With SevenNet-0 (machine-learned potential), we obtain for CrTiNbN3 (P3m1) (remark: without LO-TO splitting) a maximum zone-center phonon frequency (no LO-TO splitting) of 619 cm^-1.

With EAM (force field), we obtain for FeNi2Au (R-3m) (remark: without LO-TO splitting) a maximum zone-center phonon frequency (no LO-TO splitting) of 268 cm^-1.

With PET-OMat-S (machine-learned potential), we obtain for K2AgCoCl6 (P-3m1) (remark: without LO-TO splitting) a maximum zone-center phonon frequency (no LO-TO splitting) of 319 cm^-1.

With MACE-MPA-0 (machine-learned potential), we obtain for Ti3Ge (Pm-3n) (remark: without LO-TO splitting) a maximum zone-center phonon frequency (no LO-TO splitting) of 319 cm^-1.

Calculations on Pt2GaSi (P21/m) with MACE-MPA-0 (machine-learned potential) (remark: without LO-TO splitting) yield a maximum zone-center phonon frequency (no LO-TO splitting) of 340 cm^-1.

With PET-OMat-S (machine-learned potential), we obtain for HfZrTa2N4 (R3m) (remark: without LO-TO splitting) a maximum zone-center phonon frequency (no LO-TO splitting) of 534 cm^-1.

With vdW-DF, we obtain for CrAs2 (chromium diarsenide) (P-6m2) (remark: without LO-TO splitting) a maximum zone-center phonon frequency (no LO-TO splitting) of 295 cm^-1.

Calculations on Hg2CdSTe2 (I-4m2) with DFT-PBEsol (remark: without LO-TO splitting) yield a maximum zone-center phonon frequency (no LO-TO splitting) of 215 cm^-1.

Calculations on In7As4Sb3 (R3) with SevenNet-l3i5 (machine-learned potential) (remark: without LO-TO splitting) yield a maximum zone-center phonon frequency (no LO-TO splitting) of 195 cm^-1.

Calculations on COS (carbonyl sulfide) (R3m) (at 3 GPa) with rev-vdW-DF2 (remark: without LO-TO splitting) yield a maximum zone-center phonon frequency (no LO-TO splitting) of 1993 cm^-1. When COS (R3m) is measured, the highest zone-centre phonon is 2004 cm⁻¹ (film, 65 K, infrared transmission at normal incidence).

Calculations on LiFeF6 (R-3) with PET-OMat-S (machine-learned potential) (remark: without LO-TO splitting) yield a maximum zone-center phonon frequency (no LO-TO splitting) of 655 cm^-1.

With SevenNet-l3i5 (machine-learned potential), we obtain for V6NiSi (Pm-3) (remark: without LO-TO splitting) a maximum zone-center phonon frequency (no LO-TO splitting) of 324 cm^-1.

With MACE-MPA-0 (machine-learned potential), we obtain for RhCo (Pm-3m) (remark: without LO-TO splitting) a maximum zone-center phonon frequency (no LO-TO splitting) of 178 cm^-1.

With HSE06+D3(BJ), we obtain for C4H8N10O8 (P-1) (remark: without LO-TO splitting) a maximum zone-center phonon frequency (no LO-TO splitting) of 3464 cm^-1.

Calculations on B2 RuGa (Pm-3m) (-0.75% biaxial strain in the (001) plane) with DFT-PBEsol (remark: without LO-TO splitting) yield a maximum zone-center phonon frequency (no LO-TO splitting) of 229 cm^-1.

Calculations on Ni2CuAl4 (C2/m) with DFT-PBEsol (remark: without LO-TO splitting) yield a maximum zone-center phonon frequency (no LO-TO splitting) of 372 cm^-1.